IrCu5 (space group R32) by PBEsol -> atomic volume 11.9 Å^3/atom
KRbAl2Se4 (space group Pm) by G0W0+BSE -> n at 589 nm including e–h interaction 1.989
ZnCdSe2 (space group Pmc21) by PBEsol -> theoretical lowest direct band-gap energy E_dir 0.779 eV [experimental value: ZnCdSe2 (alloy, F-43m): band gap 2.1 eV (experimental value quoted from Adachi's 2009 compilation)]
barium tellurite (BaTeO3) (space group P2_1/m) by r2SCAN -> ρ_calc 5.559 g/cm³, nearest-neighbor distance averaged over all atoms 2.047 angstrom, b 5.937 angstrom, c lattice constant 7.095 angstrom, β (conventional cell) 106.2 ° [experimental value: a = 4.633, b = 5.943, c = 7.104 Å (X-ray diffraction, on the paper's own axes)]
NaSnIrH6 (space group P3m1) by PET-MAD-S 1.6 (machine-learned potential) -> wavenumber of the lowest-lying optical phonon at the Brillouin zone centre (negative if imaginary) -65.72 1/cm
AgPt4 (space group I4/m) by r2SCAN -> ρ_calc 18.90 g/cm³, nearest-neighbor distance averaged over all atoms 2.753 angstrom, unit-cell parameter a 6.380 angstrom, c lattice constant 3.834 angstrom, mean distance between the silver site and the 12 closest atoms 2.811 angstrom
GaCsSbH (space group P3m1) by HSE06 -> theoretical energy gap 1.25 eV
ordered Ta0.5Nb0.5VO5 (space group Amm2) by PBEsol+U -> direction-averaged hole mass mh (harmonic mean) 1.744 m0
CdMg2N2 (space group I4/mmm) by PET-OMat-S (machine-learned potential) -> compression modulus 98 GPa
double perovskite ReBa2LiO6 (space group Fm-3m) by HSE06 -> atomic volume 13.4 Å^3/atom
Au3Ti2 (space group C2/m) by PBEsol -> DOS near EF (about ±0.2 eV) 1.013 states/eV per atom, DOS spin polarization near EF 30.78 %, Hill-averaged shear modulus GH 53.91 GPa, modulus of elasticity (Hill average) 145.7 GPa, highest spin magnetic moment among all atomic sites 0.566 μ_B, VRH Poisson's ratio 0.351
MgCaLi2Br4Cl2 (space group P1) by r2SCAN+D3(BJ) (remark: doubtful: it includes the strain energy of another functional's geometry) -> enthalpy of mixing ΔH_mix from the R3 end members Li2CaMgCl6 and Li2CaMgBr6 4.929 meV atom⁻¹
GaRbO2 (space group I-42d) by r2SCAN -> direction-averaged hole mass mh (harmonic mean) 3.587 m0
PbSnGe3Si3 (space group Pm) by AM05 -> DOS near EF (about ±0.4 eV) 0.102 states/eV per atom, enthalpy of mixing ΔH_mix from the Pm end members Sn2Ge3Si3 and Pb2Ge3Si3 -1.984 meV atom⁻¹
CsZnInBr2Cl4 (space group C2) by r2SCAN -> E_f -1.53 eV per atom
LiKSe (space group P-6m2), on the lattice of KLiS by GW (G0W0@HSE06) -> theoretical energy gap 4.43 eV